Crystal & Symmetry & System & Theory & Remark & Result & experimental value \\
\hline
c-BN & - & - & GGA-PBE & - & volume 6.0 Å^3/atom & volume 5.91 Å³/atom (diffraction) \\
w-AlN & - & same cell size and shape as GaN & PBE0 & - & calculated VBM–CBM gap 5.80 eV & unstrained AlN (P63mc): band gap 6.1 eV (direct) \\
trigonal Mg3ZnS2Se2 & P3m1, #156 & same cell size and shape as Cd3ZnS2Se2 & GGA-PBEsol & - & electron effective mass m* 0.20 m_e & - \\
tetragonal HfNbC2 & P4/mmm, #123 & -0.8% biaxial strain parallel to (100) & r²SCAN & - & mean density of states in a window of roughly ±0.2 eV centred on EF 0.278 states/eV per atom; Fermi-surface average of vF 7.610 10⁵ m/s; total energy per atom referenced to zero strain 3.145 meV per atom; ⟨σ∥⟩ (tension positive) -5.194 GPa & - \\
monoclinic ordered Si1.5Ge0.5C & Cm, #8 & - & GGA-PBEsol & - & mean density of states in a window of roughly ±0.4 eV centred on EF 0.149 states/eV per atom & - \\
GeSb2SeTe3 & - & atomically thin sheet & RPBE & doubtful & ionization potential (IP) 4.83 eV & - \\
cubic SnO2 & Fd-3m, #227 & - & GGA-PBE & - & calculated Eg^dir 1.383 eV & SnO2 (P42/mnm): band gap 3.5 eV (approximate) \\
trigonal Cr2WMoN4 & P3m1, #156 & ordered, space group P3m1, 9% unlike pairs & r²SCAN+rVV10 & - & mean density of states in a window of roughly ±0.4 eV centred on EF 0.557 states/eV per atom & - \\